ferroelectric LiTaO3, +1% uniaxial strain along [11-20]; CHGNet 0.3.0 (machine-learned potential); cell volume per atom: 11.0 A^3/atom [experimental value: unstrained LiTaO3 (R3c): volume 10.56 Å³/atom (diffraction)]
AuGaTe2 [R-3m]; PBE+D3; cell volume per atom: 24.4 A^3/atom
ordered Cd2MnSe1.5Te1.5 [Pm], -3.6% biaxial strain in the (001) plane; GGA-PBE; cell volume per atom: 30.2 A^3/atom
NbWO4 [P-6m2], +1% biaxial strain in the (0001) plane; PBE+D3(BJ); cell volume per atom: 12.1 A^3/atom
ordered InAs0.25P0.75 [Cc]; PET-OMAD-S (machine-learned potential); cell volume per atom: 26.1 A^3/atom
ZnPb3O4 [I4mm]; optB88-vdW; cell volume per atom: 19.6 A^3/atom
V8CN [P4/mmm], at 6 GPa; MACE-MPA-0 (machine-learned potential); cell volume per atom: 12.1 A^3/atom
ordered Ga0.75Al0.25P0.5As0.5 [Cm]; r²SCAN+D3(BJ); cell volume per atom: 21.4 A^3/atom
NiPd [P-3m1], -0.5% uniaxial strain along [11-20]; GGA-PBE; cell volume per atom: 13.3 A^3/atom
Er4CoAs [P4/mcc]; GGA-PBE; cell volume per atom: 23.8 A^3/atom
ZrSiO4 [C2]; GGA-PBE; cell volume per atom: 20.5 A^3/atom [experimental value: ZrSiO4 (I41/amd): volume 10.86 Å³/atom (diffraction)]
Li2MgIn [Fm-3m]; r²SCAN; cell volume per atom: 18.3 A^3/atom
BiTaO4 [Cmmm]; r²SCAN; cell volume per atom: 14.2 A^3/atom [experimental value: BiTaO4 (Pnna): volume 13.72 Å³/atom (diffraction)]
Mn4Rh2C [Fd-3m]; GGA-PBE; cell volume per atom: 12.4 A^3/atom
Hf6TaNbC8 [C2/m], -1.5% biaxial strain in the (001) plane; GGA-PBEsol; cell volume per atom: 11.7 A^3/atom
ordered PdGe0.5Si0.5 [P2_1], -1.6% biaxial strain in the (001) plane; GGA-PBEsol; cell volume per atom: 14.9 A^3/atom